Calculated properties

Fe2 Ni1 O8 V3 (#8)
functional: r2SCAN
total magnetic moment per atom: 0.04 Bohr magnetons per atom

Co4 Ge1 Ni1 (#187), at 2.5 GPa
functional: r2SCAN
total magnetic moment per atom: 1.15 Bohr magnetons per atom

CoAg (R-3m), spins ferromagnetic
functional: r2SCAN
total magnetic moment per atom: 0.92 Bohr magnetons per atom

CoPd3 (P-6m2), at 2 GPa
functional: LDA
total magnetic moment per atom: 0.65 Bohr magnetons per atom
observed: CoPd3 (alloy, Fm-3m) at ambient pressure: saturation moment per atom 0.85 μB (magnetic induction)

Cr4 Ge1 Nb5 Ni4 (#140)
functional: PBE
total magnetic moment per atom: 0.00 Bohr magnetons per atom

Au1 Bi1 O6 V2 (#25)
functional: PBEsol
total magnetic moment per atom: 0.14 Bohr magnetons per atom

CaMnO3 (Pm-3m)
functional: mBJ
total magnetic moment per atom: 0.00 Bohr magnetons per atom

La2 Mn10 Ni1 (#139)
functional: PBE
total magnetic moment per atom: 0.68 Bohr magnetons per atom

Ag1 Mn1 Pb1 Pt1 (#216)
functional: LDA (VWN)
total magnetic moment per atom: 1.05 Bohr magnetons per atom

MnBi (P63/mmc)
functional: PBEsol
total magnetic moment per atom: 1.74 Bohr magnetons per atom
observed: saturation moment per atom 1.98 μB (0 K)

Co1 Fe1 Ni1 Pt1 (#47)
functional: LDA
total magnetic moment per atom: 1.33 Bohr magnetons per atom
observed: Co1 Fe1 Ni1 Pt1 (alloy, Fm-3m): saturation moment per atom 1.452 μB (50 K, isothermal magnetization)

Mn2PtNi5 (Pmmm), +2% uniaxial strain along [100]
functional: PBE
total magnetic moment per atom: 1.16 Bohr magnetons per atom

Al1 Mn3 (#139), +2% biaxial strain in the (001) plane, other dimensions held
functional: PBEsol
total magnetic moment per atom: 0.36 Bohr magnetons per atom

Cr4 Mn7 Ni1 O16 (#21)
functional: PBE+U
total magnetic moment per atom: 0.11 Bohr magnetons per atom

Nb1 O4 Ti1 (#119), -1.2% biaxial strain in the (001) plane
functional: vdW-DF
total magnetic moment per atom: 0.11 Bohr magnetons per atom

Eu4 Pd1 Sn1 (#216)
functional: PBE+U
total magnetic moment per atom: 4.92 Bohr magnetons per atom